First-principles data

* ZrTi3H4 (Fmmm): r²SCAN density 4.63 g/cm³, cohesive energy 4.05 eV/atom, states at Fermi level 0.406 per eV per atom
* Cd2SeCl2 (P-3m1): r2SCAN+rVV10 density 5.20 g/cm³, energy above competing phases 37 meV/atom, cohesive energy 2.71 eV/atom
* HgPdPt3S5 (C2): r2SCAN+rVV10 calculated least direct gap 1.01 eV
* Ba2Pt (R-3m): phonons alone in PBEsol, at 300 K, with spin-orbit coupling phonon-limited resistivity at 300 K, with spin-orbit coupling 27.14 μΩ cm, mean free path of electrons at 300 K, with spin-orbit coupling 15.2 nm
* Th3Ru (Cmcm): r²SCAN formation energy -0.3 eV/atom
* PbHgMo2S4 (P3m1): r²SCAN formation energy -0.7 eV/atom
* yttrium oxytelluride (I4/mmm): r²SCAN net magnetic moment 0.0 μB/atom
* niobium trisulfide (P21/m): r2SCAN+rVV10 density 4.22 g/cm³, energy above competing phases 53 meV/atom, cohesive energy 4.90 eV/atom, states at Fermi level 0.31 per eV per atom; vs experiment: NbS3 (distorted ZrSe3 type, P-1): density = 4.143 g/cm³
* Na2CaMgSb2 (Pmc21), temperature: 300: Boltzmann equation in PET-MAD, on a structure that the potential relaxed and DFT didn't share of the lattice thermal conductivity that is tunnelling between modes at 300 K by the Boltzmann equation in a learned potential 10 %, share of the heat-carrying phonons' scattering that is by four-phonon collisions at 300 K by the Boltzmann equation in a learned potential 9 %, free path beyond which half of the heat is carried at 300 K by the Boltzmann equation in a learned potential 13.9 nm
* RbAu3 (P6/mmm): r²SCAN formation energy -0.2 eV/atom
* AlSbCl6 (P63): r2SCAN+rVV10 net magnetic moment 0.0 μB/atom
* GdCo4B4 (P42/nmc): r²SCAN net magnetic moment 1.1 μB/atom
* Zr3PdN (I4/mcm): r2SCAN+rVV10 volume 17 Å³/atom
* sodium iodate (R3c): r²SCAN electronic permittivity 3.36, lowest optical vibration at Γ 93 cm⁻¹, highest vibration at Γ, with the longitudinal shift 816 cm⁻¹, mean frequency of the polar vibrations 175 cm⁻¹
* KBa3SnSb (Pmc21), gap: G0W0, wavelength: 1064, thickness: 500: r2SCAN+rVV10 with independent particles and G0W0's gap, where absorption reaches 1 per μm (remark: by direct transitions alone, 0.19 eV above the indirect gap) photon energy at which absorption reaches 1 per μm 0.96 eV
* MgRhSb (F-43m): r2SCAN, for the best-conducting or the mean polarisation energy of the lowest plasmon for the best-conducting or the mean polarisation 3.06 eV
* β-PdBi2: r2SCAN, for the best-conducting or the mean polarisation energy of the lowest plasmon for the best-conducting or the mean polarisation 13.69 eV
* Ag9Cu8Ga21O36 (P-3m1): r²SCAN volume 12 Å³/atom
* YAgO2 (R-3m): HSE calculated band gap 3.8 eV
* ScCl2F (Immm): r2SCAN+rVV10 with independent particles and HSE06's gap, at long wavelengths long-wave birefringence by independent particles 0.217, long-wave refractive index by independent particles 1.76
* Sc16O21 (P-1), no spin: r²SCAN formation energy -3.6 eV/atom
* beta-NaFeO2-type magnesium silicon nitride: G0W0 from r2SCAN, before the exciton calculated band gap by G0W0, before the exciton 6.33 eV
* CsSiBr3 (R3m): HSE calculated least direct gap 1.56 eV
* PbS (Cmcm): r2SCAN+rVV10 lowest optical vibration at Γ 26 cm⁻¹, highest vibration at Γ, with the longitudinal shift 269 cm⁻¹
* InGaS2 (P21/m): r2SCAN+rVV10 net magnetic moment 0.0 μB/atom
* ZrVO3(PO4) (P213): a learned potential, harmonic, on a structure that the potential relaxed and DFT didn't lowest optical phonon at Γ (negative if imaginary) by a learned potential 45 cm⁻¹, highest phonon at Γ without the LO shift by a learned potential 1208 cm⁻¹, lowest phonon among the waves that double the cell (negative if imaginary) by a learned potential -36 cm⁻¹, most imaginary phonon (negative, or 0 if there is none) by a learned potential -36 cm⁻¹, top of the phonon spectrum by a learned potential 1231 cm⁻¹
* BaMg4Hg5 (P4/mmm): r2SCAN+rVV10 volume 23 Å³/atom
* SrBiO2Cl (Cmcm): HSE calculated band gap 4.5 eV; vs experiment: band gap = 3.5 eV (powder)
* Co3Cu2Be2Al2 (I4/mmm): GGA-PBEsol density 6.75 g/cm³, states at Fermi level 0.19 per eV per atom
* CsK2Ag3As2 (R-3m): HSE calculated band gap 1.6 eV
* Eu2SnCl6 (P-62m): r²SCAN formation energy -2.2 eV/atom
* Zr2N2S (P-3m1): r²SCAN formation energy -2.0 eV/atom